Computed values

Q: What does r2SCAN give for a (010)-oriented slab of Ag3O4 (about 9 Å thick, with C for the outermost O)?
A: The density of states N(E) averaged over approximately EF ± 0.2 eV is 0.374 states/eV per atom.

Task: estimate the r2SCAN result for a (110)-oriented slab of FeIr4Zn (about 8 Å thick, with Mn for the outermost Fe).
Answer: density of states N(E) averaged over approximately EF ± 0.2 eV 1.000 states/eV per atom, spin polarization near the Fermi level 2.98 % and largest on-site spin moment 3.998 μ_B

Task: estimate the optPBE-vdW result for La3Co2Si2N3(100) (I4/mmm) (7.5 Å film).
Answer: density of states N(E) averaged over approximately EF ± 0.2 eV 0.384 states/eV per atom

Task: estimate the HSE06 result for Sc2Zr3N4(10-10) (P-3m1) (8.3 Å film).
Answer: density of states N(E) averaged over approximately EF ± 0.2 eV 0.318 states/eV per atom

Task: estimate the HSE06 result for TaCu2Al(110) (P4mm) (9.9 Å film).
Answer: density of states N(E) averaged over approximately EF ± 0.2 eV 0.414 states/eV per atom

Q: What does HSE06 give for Y2Nb2C3(001) (C2/m) (10.9 Å film)?
A: The density of states N(E) averaged over approximately EF ± 0.2 eV is 0.259 states/eV per atom.

Q: What does PBEsol give for the (001) surface of Pt6Ni5Zn (Immm) (11.4 Å film)?
A: The density of states N(E) averaged over approximately EF ± 0.2 eV is 1.427 states/eV per atom, the spin polarization near the Fermi level is -39.68 % and the largest on-site spin moment is 0.710 μ_B.

Task: estimate the r2SCAN result for Ca3AuSn3Ge2(10-10) (P-62m) (6.5 Å film).
Answer: density of states N(E) averaged over approximately EF ± 0.2 eV 0.261 states/eV per atom

Q: What does rev-vdW-DF2 give for Mg5VRh6(010) (Cmmm) (6.5 Å film)?
A: The density of states N(E) averaged over approximately EF ± 0.2 eV is 0.613 states/eV per atom.

Q: What does HSE06 give for Sc2Au3In(10-10) (P-3m1) (12.3 Å film)?
A: The density of states N(E) averaged over approximately EF ± 0.2 eV is 0.395 states/eV per atom.

Task: estimate the HSE06 result for the (110) surface of MgCo5Ga4 (P4/mmm) (8.1 Å film).
Answer: density of states N(E) averaged over approximately EF ± 0.2 eV 0.154 states/eV per atom, spin polarization near the Fermi level 27.31 % and largest on-site spin moment 1.778 μ_B

Q: What does PBEsol+SOC give for ErCu2Si2 (I4/mmm)?
A: The density of states N(E) averaged over approximately EF ± 0.2 eV is 1.378 states/eV per atom, the largest on-site spin moment is 2.397 μ_B and the largest single-atom μ_orb (magnitude) is 3.282 μ_B.

Task: estimate the r2SCAN result for the (110) surface of PtGaGe (F-43m) (6.3 Å film) (remark: doubtful).
Answer: density of states N(E) averaged over approximately EF ± 0.2 eV 0.327 states/eV per atom

Task: estimate the r²SCAN+SOC result for RhCu3 (I4/mmm).
Answer: density of states N(E) averaged over approximately EF ± 0.2 eV 0.581 states/eV per atom and average Fermi velocity 2.267 10⁵ m/s

Q: What does r2SCAN give for Hf3Zn2(110) (P4/mmm) (4.6 Å film)?
A: The density of states N(E) averaged over approximately EF ± 0.2 eV is 0.963 states/eV per atom.

Task: estimate the PBEsol result for the (100) surface of TiFe2Co5 (I4/mmm) (9.6 Å film) (remark: doubtful).
Answer: density of states N(E) averaged over approximately EF ± 0.2 eV 0.975 states/eV per atom, spin polarization near the Fermi level -58.44 % and largest on-site spin moment 2.921 μ_B

Task: estimate the r2SCAN result for Hf4CN (Cmmm).
Answer: density of states N(E) averaged over approximately EF ± 0.2 eV 0.407 states/eV per atom

Q: What does r²SCAN+SOC give for the (10-10) surface of Ba2Cu6P3 (P-62m) (20.0 Å film) (remark: doubtful: the cells may differ in a second way, such as a distortion that only some of them made, so their differences needn't come from the stated change)?
A: The density of states N(E) averaged over approximately EF ± 0.2 eV is 0.199 states/eV per atom.

Task: estimate the PBEsol result for the (111) surface of Cu2P (Fm-3m) (15.6 Å film).
Answer: density of states N(E) averaged over approximately EF ± 0.2 eV 0.442 states/eV per atom

Task: estimate the PBEsol result for ZrAgAl(11-20) (P-6m2) (6.7 Å film).
Answer: density of states N(E) averaged over approximately EF ± 0.2 eV 0.901 states/eV per atom

Task: estimate the r²SCAN+D3(BJ) result for Mg3TiRh4 (R-3m).
Answer: density of states N(E) averaged over approximately EF ± 0.2 eV 0.392 states/eV per atom

Task: estimate the HSE12s result for the (110) surface of CaY4Rh5 (P4/mmm) (9.6 Å film).
Answer: density of states N(E) averaged over approximately EF ± 0.2 eV 0.451 states/eV per atom

Task: estimate the PBEsol result for a (100)-oriented slab of PdNi4 (about 7 Å thick ({211} on the underlying cubic axes)).
Answer: density of states N(E) averaged over approximately EF ± 0.2 eV 1.742 states/eV per atom, spin polarization near the Fermi level -78.70 % and largest on-site spin moment 0.749 μ_B

Task: estimate the SOGGA result for the (100) surface of Y2Sc2Ge2N (I4/mmm) (10.6 Å film).
Answer: density of states N(E) averaged over approximately EF ± 0.2 eV 0.637 states/eV per atom

Task: estimate the vdW-DF result for Sr3In4Al2(010) (C2/m) (4.9 Å film).
Answer: density of states N(E) averaged over approximately EF ± 0.2 eV 0.601 states/eV per atom

In experiments on MgMnGe (P4/nmm), the ordered moment is 2.9 μB (powder, for Mn, 2 K, neutron diffraction).
Task: estimate the PBEsol result for MgMnGe (P4/nmm).
Answer: density of states N(E) averaged over approximately EF ± 0.2 eV 0.547 states/eV per atom, spin polarization near the Fermi level -19.14 % and largest on-site spin moment 2.003 μ_B

Task: estimate the r2SCAN result for NiNbGe2 (P4/nmm).
Answer: density of states N(E) averaged over approximately EF ± 0.2 eV 0.416 states/eV per atom, spin polarization near the Fermi level -30.84 % and largest on-site spin moment 0.437 μ_B

Q: What does PBEsol give for TiPdSi (P-62m)?
A: The density of states N(E) averaged over approximately EF ± 0.2 eV is 0.556 states/eV per atom, the GH is 88.07 GPa, the aggregate Young's modulus Y (VRH) is 227.4 GPa, the single-crystal elastic constant C11 is 294.3 GPa, the single-crystal elastic constant C12 is 119.3 GPa and the single-crystal elastic constant C13 is 141.9 GPa.

Q: What does vdW-DF give for the (001) surface of MgLa2 (Cmcm) (14.3 Å film) (remark: doubtful: the cells may differ in a second way, such as a distortion that only some of them made, so their differences needn't come from the stated change)?
A: The density of states N(E) averaged over approximately EF ± 0.2 eV is 1.225 states/eV per atom.

Q: What does r2SCAN give for ScHf2N3 (P-3m1)?
A: The density of states N(E) averaged over approximately EF ± 0.2 eV is 0.243 states/eV per atom.

Q: What does HSE06 give for Fe2Co3Ge(10-10) (P-3m1) (3.4 Å film)?
A: The density of states N(E) averaged over approximately EF ± 0.2 eV is 0.248 states/eV per atom and the spin polarization near the Fermi level is 14.60 %.

Task: estimate the HSE06 result for BaZnSi (P63/mmc).
Answer: density of states N(E) averaged over approximately EF ± 0.2 eV 0.162 states/eV per atom